DFT results

HfV4 in C2/m, no. 12
functional: PBEsol
remark: without LO-TO splitting
highest-frequency Γ mode without LO–TO splitting: 243 cm-1

Zn2Ga3ScO8 in R-3m, no. 166
functional: r²SCAN
harmonic mean of the directional hole effective masses: 1.506 m_0

rhombohedral BN, at 1.5 GPa
functional: LDA
volume per atom: 8 Å³ per atom
measured: BN (F-43m) at ambient pressure: volume = 5.91 Å³/atom (diffraction)

Pd3In in Pm-3m
functional: vdW-DF2
N(E) within ~0.2 eV of EF: 0.895 states/eV per atom

Ni2CuIn in Fm-3m, no. 225
functional: MS-B86bl
N(E) within ~0.2 eV of EF: 0.609 states/eV per atom
mean carrier speed at the Fermi energy: 4.913 10⁵ m/s
energy relative to the I4/mmm phase: 25.33 meV/atom

TiNbVW in F-43m, -0.75% biaxial strain in the (001) plane
functional: HSE06
computed energy gap: 0.0 eV

PtPbAsO6 in P312, no. 149
functional: PBEsol
N(E) within ~0.2 eV of EF: 0.396 states/eV per atom
G_Hill: 53.55 GPa
Young's modulus (Voigt–Reuss–Hill average): 136.1 GPa
single-crystal elastic constant C11: 255.1 GPa
single-crystal elastic constant C12: 123.4 GPa
single-crystal elastic constant C13: 56.37 GPa

Cd4ZnSe2Te3 in Imm2, no. 44
functional: PBEsol
remark: without LO-TO splitting
highest-frequency Γ mode without LO–TO splitting: 187 cm-1